DFT results

Ge (under 3 GPa pressure) was studied in GGA-PBEsol (remark: without LO-TO splitting), where its highest optical phonon frequency at Γ equals 300 cm⁻¹. When Ge (Fd-3m) at ambient pressure is measured, the highest zone-centre phonon is 301 cm⁻¹ (Raman spectroscopy). TaNb (Fd-3m) was studied in GGA-PBEsol (remark: without LO-TO splitting), where its highest optical phonon frequency at Γ equals 205 cm⁻¹. monoclinic NiPt5Cu4Ga2 (C2/m, No. 12) was studied in r²SCAN (remark: without LO-TO splitting), where its highest optical phonon frequency at Γ equals 237 cm⁻¹. Within HSE06, tetragonal Y3PdAg2 (P4/mmm, No. 123) (under 1 GPa pressure) (remark: without LO-TO splitting) is found to have a highest optical phonon frequency at Γ of 159 cm⁻¹. monoclinic ordered Cd0.25Hg0.75O (Pm, No. 6) ((010) in-plane biaxial strain of +2%, no out-of-plane cell relaxation) was studied in r2SCAN+D3(BJ) (remark: without LO-TO splitting), where its highest optical phonon frequency at Γ equals 577 cm⁻¹. Within GGA-PBEsol, tetragonal Fr2NaGaCl5F (I4mm, No. 107) (remark: without LO-TO splitting) is found to have a highest optical phonon frequency at Γ of 440 cm⁻¹. Within r²SCAN, trigonal LuZrPd2Sb2 (P-3m1, No. 164) (remark: without LO-TO splitting) is found to have a highest optical phonon frequency at Γ of 184 cm⁻¹. rhombohedral ordered Sn0.6Si0.3Ge0.1 (R3m, No. 160) (uniaxial [11-20] strain of -0.5%) was studied in MACE-MPA-0 (machine-learned potential) (remark: without LO-TO splitting), where its highest optical phonon frequency at Γ equals 301 cm⁻¹. Within HSE06, tetragonal MoPd4 (I4/m, No. 87) ((001) in-plane biaxial strain of +3%, no out-of-plane cell relaxation) (remark: without LO-TO splitting) is found to have a highest optical phonon frequency at Γ of 193 cm⁻¹. tetragonal MgInZr8Au2 (I4/mmm, No. 139) was studied in GGA-PBEsol (remark: without LO-TO splitting), where its highest optical phonon frequency at Γ equals 255 cm⁻¹. tetragonal Ta8Ir (I4/mmm, No. 139) was studied in r²SCAN (remark: without LO-TO splitting), where its highest optical phonon frequency at Γ equals 175 cm⁻¹. trigonal AgIr2Sn2 (P-3m1, No. 164) was studied in GGA-PBEsol (remark: without LO-TO splitting), where its highest optical phonon frequency at Γ equals 189 cm⁻¹. Within r²SCAN, orthorhombic Ba2CuSe3 (Immm, No. 71) (remark: without LO-TO splitting) is found to have a highest optical phonon frequency at Γ of 224 cm⁻¹. orthorhombic FeS2 (under biaxial strain of +0.75% in the (001) plane) was studied in GGA-PBEsol (remark: without LO-TO splitting), where its highest optical phonon frequency at Γ equals 471 cm⁻¹. Measurements on unstrained FeS2 (Pnnm) find a highest zone-centre phonon of 455 cm⁻¹ (Raman scattering). GaAl5As6 (Pmm2) was studied in r²SCAN (remark: without LO-TO splitting), where its highest optical phonon frequency at Γ equals 388 cm⁻¹. rhombohedral ordered LaSb0.5As0.5 (R-3m, No. 166) was studied in GGA-PBEsol (remark: without LO-TO splitting), where its highest optical phonon frequency at Γ equals 149 cm⁻¹. Within r²SCAN, orthorhombic Sc3NiCu2 (Cmmm, No. 65) (under 6 GPa pressure) (remark: without LO-TO splitting) is found to have a highest optical phonon frequency at Γ of 260 cm⁻¹. Within HSE06+D3, trigonal Hf2SnSe6 (P-3m1, No. 164) (remark: without LO-TO splitting) is found to have a highest optical phonon frequency at Γ of 272 cm⁻¹. Within PET-OMat-S (machine-learned potential), monoclinic In2S3 (C2/m, No. 12) (remark: without LO-TO splitting) is found to have a highest optical phonon frequency at Γ of 293 cm⁻¹. Measurements on In2S3 (tetragonal defect spinel, I41/amd) find a highest zone-centre phonon of 367 cm⁻¹ (Raman scattering). Within HSE06+D3(BJ), TaF4 (I4/mmm) (-3% biaxial strain in the (001) plane) (remark: without LO-TO splitting) is found to have a highest optical phonon frequency at Γ of 660 cm⁻¹. Within MACE-MPA-0 (machine-learned potential), MgZn3O4 (P-43m) (remark: without LO-TO splitting) is found to have a highest optical phonon frequency at Γ of 499 cm⁻¹. Within r²SCAN, alpha-Mg2C3 (remark: without LO-TO splitting) is found to have a highest optical phonon frequency at Γ of 1753 cm⁻¹. Mg4SSe2Te (P-4m2) was studied in PET-MAD-S 1.6 (machine-learned potential) (remark: without LO-TO splitting), where its highest optical phonon frequency at Γ equals 350 cm⁻¹. rhombohedral Ca2Rh3Zn (R-3m, No. 166) was studied in PET-OMat-S (machine-learned potential) (remark: without LO-TO splitting), where its highest optical phonon frequency at Γ equals 248 cm⁻¹.